DFT results

formula & symmetry & system & method & result & measured \\
\hline
disodium telluride & Fm$\bar{3}$m & -1% [001] uniaxial strain & GW (G0W0 from PBE) & theoretical energy band gap 3.5 eV & - \\
Y4PS3 & Pm-3m & - & LDA & theoretical energy band gap 0.0 eV & - \\
caesium peroxide & P6$_{3}$/mmc & - & GGA-PBE & m$_{e}$* 1.39 m0 & - \\
AlBP$_{2}$ & R3m & +2% [11$\bar{2}$0] uniaxial strain & GW (G0W0 from PBE) & theoretical energy band gap 1.1 eV & - \\
Ti$_{2}$GaC MAX phase & - & - & r²SCAN & 300 K lattice-scattering resistivity in the basal plane 10.56 μΩ·cm; e-ph resistivity at 300 K (I ∥ c) 47.68 μΩ·cm; λ 0.184; electronic mean free path ℓ at 300 K 12.07 nm & - \\
Ga$_{2}$PAs & R$\bar{3}$m & - & LDA & mean density of states in a window of roughly ±0.2 eV centred on E$_{F}$ 0.456 states/eV per atom; mean Fermi speed 8.437 10⁵ m/s & - \\
LaIn$_{3}$ & Pm$\bar{3}$m & +4.5% axial strain along [110] at fixed cross-section & GGA-PBEsol & λ 0.488; electronic mean free path ℓ at 300 K 7.536 nm & unstrained LaIn3 (Pm-3m): electron–phonon coupling constant 0.44 (by McMillan's formula, from Tc and heat capacity) \\
Mo$_{2}$AsN & P$\bar{6}$m2 & - & GGA-PBEsol & formation enthalpy -0.3 eV/atom & - \\
rock-salt sodium fluoride & - & - & PET-OMat-S+D3(BJ) (machine-learned potential) & mean atomic volume 12 A^3/atom & volume 12.44 Å³/atom (303 K, diffraction) \\
Sr$_{3}$CaS$_{4}$ & Pm$\bar{3}$m & - & GGA-PBEsol & formation enthalpy -2.2 eV/atom & - \\
Sc$_{2}$GaN$_{3}$ & I4/mmm & -4.5% [001] uniaxial strain & GGA-PBE & m$_{e}$* 0.27 m0 & - \\
rock-salt zirconium(III) nitride & Fm$\bar{3}$m & -3% (001) biaxial strain, out-of-plane dimension fixed & GGA-PBEsol & minimum optical phonon frequency ω$_{min}$ at the Γ point (imaginary modes negative) 500.0 cm^-1; 300 K lattice-scattering resistivity in the basal plane 8.112 μΩ·cm; e-ph resistivity at 300 K (I ∥ c) 11.23 μΩ·cm; λ 0.635; electronic mean free path ℓ at 300 K 7.412 nm & unstrained ZrN (Fm-3m): electron–phonon coupling constant 0.6266 (by McMillan's formula); unstrained ZrN (cubic (A1), Fm-3m): resistivity 13.6 μΩ cm; unstrained ZrN (rock-salt, Fm-3m): resistivity 13.6 μΩ cm (bulk, approximate) \\